DFT results

AlP2N3 (P-3m1) was studied in HSE, where its calculated band gap equals 0.00 eV. cubic cesium lead chloride was studied in AM05, where its volume equals 36.4 Å³/atom. When CsPbCl3 (Pm-3m) is measured, the volume is 35.22 Å³/atom (diffraction). Within rVV10, CoPu2 (P-62m, hexagonal) is found to have a DOS near EF (about ±0.2 eV) of 3.363 states/eV per atom, a spin polarisation near the Fermi level of 71.48 % and a maximum local spin moment of 4.767 μB. Zr2NbSe2Te4 (P3m1) was studied in r2SCAN+D3(BJ), where its volume equals 27.5 Å³/atom. CrHfIr2 (P2/m, monoclinic) was studied in PBEsol+DMFT, where its long-time d-shell moment in the paramagnet (maximum over sites) equals 0.587 μB, its largest instantaneous d-shell magnetic moment equals 2.095 μB and its mass enhancement m*/m equals 1.387. C7H3F2N (P21/m) (at 1 GPa) was studied in DFT-LDA, where its CBM effective mass equals 2.11 m0. CdHg3Se3Te (Amm2, orthorhombic) was studied in GGA-PBEsol, where its softest optical mode frequency at q = 0 (negative if unstable) equals 15.80 1/cm. Mg3NiO4 (Cmmm) was studied in r²SCAN, where its E_form equals -2.52 eV per atom.